According to rMS-RPBEl, SnTe (stannous telluride) (No. 62) (remark: doubtful: the gap is so narrow that the bands may be crossed or inverted) has a calculated E_gap of 0.1 eV. When SnTe (rock salt) is measured, the band gap is 0.18 eV (300 K, direct).
At the HSE level, Nb2WTiO8 (Cmmm) shows an average volume per atom of 11 Å3/atom.
At the SevenNet-0 (machine-learned potential) level, Sc6In2ON (No. 123) shows an arithmetic mean of the Voigt and Reuss shear moduli of 42.07 GPa, a Young's modulus E in the Hill approximation of 109.3 GPa, an elastic stiffness coefficient c11 of 178.5 GPa, an elastic stiffness coefficient c12 of 48.31 GPa, an elastic stiffness coefficient c13 of 50.86 GPa and an elastic stiffness coefficient c33 of 160.9 GPa.
According to GGA-PBEsol, PdAu2Zn5 intermetallic (No. 139) has an average volume per atom of 15 Å3/atom.
According to r²SCAN, the hafnium tantalum carbide HfTa2C (No. 65) (ordered Cmmm structure with 44% unlike-atom pairs) has a crystallographic density D_x of 14.44 g/cm^3, an average nearest-neighbor distance of 2.185 Å, a unit-cell parameter a of 4.666 Å, a lattice constant b of 8.855 Å and a unit cell dimension c of 6.147 Å.
According to r²SCAN, the ruthenium palladium iridium silicide RuPd3Ir2Si3 (No. 8) has a crystallographic density D_x of 11.64 g/cm^3, an average nearest-neighbor distance of 2.407 Å, a unit-cell parameter a of 12.49 Å, a lattice constant b of 7.453 Å, a unit cell dimension c of 6.249 Å and a β angle of the conventional unit cell of 119.3 deg.
At the DFT-LDA level, Sc4P3S (Cmmm) shows a mean density of states in a window of roughly ±0.2 eV centred on E_F of 0.211 states/eV per atom.
According to r²SCAN, BaZn2Si2O7 (No. 63) has an average volume per atom of 14 Å3/atom. In experiments on BaZn2Si2O7 (Cmc21), the volume is 13.93 Å³/atom (diffraction).